Simulation summary

With PET-OMat-S (machine-learned potential), we obtain for tetragonal ordered Hf$_{0.5}$Zr$_{0.5}$N [P4/mmm] a formation energy of -1.81 eV/atom. With PET-OMat-S (machine-learned potential), we obtain for MgCu2 [I4/mmm] a volume of 14.1 Å³/atom. Measurements on MgCu2 (Fd-3m) find a volume of 14.42 Å³/atom (diffraction). Calculations on trigonal Hg$_8$S$_3$Se$_3$Te$_2$ [P3m1] with Stillinger-Weber (force field) yield an elastic constant C44 of 17.02 GPa. Calculations on monoclinic ordered Sn$_{0.125}$Si$_{0.875}$ [Cm] with GGA-PBEsol yield a volume of 21.6 Å³/atom. With PW91, we obtain for 6H-SiC [P63mc] (started as P63mc (form 2)) (remark: doubtful: it includes the strain energy of another functional's geometry) an energy relative to the P63mc (form 1) structure of -0.08 meV/atom. With PET-OMAD-S (machine-learned potential), we obtain for orthorhombic Ge2TaZr [Pmm2] (-0.8% [010] uniaxial strain) a volume of 17.6 Å³/atom. With vdW-DF-C09, we obtain for trigonal MgZn$_2$S$_2$Se [P3m1] ((0001) plane strained biaxially by -3%) a volume of 21.2 Å³/atom. With PET-OMAD-S (machine-learned potential), we obtain for orthorhombic LiTaO$_3$ [Cmcm] (-3% equibiaxial strain in (100), other strain components zero) (remark: without LO-TO splitting) a highest zone-center phonon of 920 cm-1. With PET-OMat-S (machine-learned potential), we obtain for Ga3PNSb [Imm2] a volume of 20.0 Å³/atom. Calculations on tetragonal LaPd$_2$Ge$_2$ [I4/mmm] with GGA-PBEsol yield a formation energy of -0.89 eV/atom. With SCAN, we obtain for orthorhombic ordered Mo$_5$Ge$_{1.5}$Si$_{1.5}$ [Fmm2] (-3.6% uniaxial deformation along [100]) a calculated band gap of 0.00 eV. With r²SCAN, we obtain for hexagonal YScO$_3$ [P6$_3$/mmc] a calculated smallest direct gap of 3.666 eV. With MACE-MPA-0 (machine-learned potential), we obtain for trigonal NbMo$_2$ [P-3m1] a volume of 16.5 Å³/atom. With rev-vdW-DF2, we obtain for hexagonal As2F2SbV [P-6m2] (at the lattice parameters of SbNbAs2F2) a density of states within about 0.2 eV of the Fermi level of 0.683 states/eV per atom. With GGA-PBEsol, we obtain for filled skutterudite LaFe$_4$P$_{12}$ ((001) plane strained biaxially by +0.5%) (remark: doubtful) a density of states within about 0.4 eV of the Fermi level of 0.293 states/eV per atom. With GGA-PBEsol, we obtain for hexagonal MoN [P6$_3$/mmc] ((0001) plane strained biaxially by -0.8%) a lattice constant a of 2.809 Å, a lattice constant c of 11.35 Å, a density of 9.415 g/cm³, a mean distance to the nearest neighbour of 2.140 Å, a shortest distance from N to its first shell of neighbours of 2.125 Å and a longest distance from N to its first shell of neighbours of 2.185 Å. In the lab, unstrained MoN (hexagonal) shows a density of 9.18 g/cm³ (theoretical (full) density).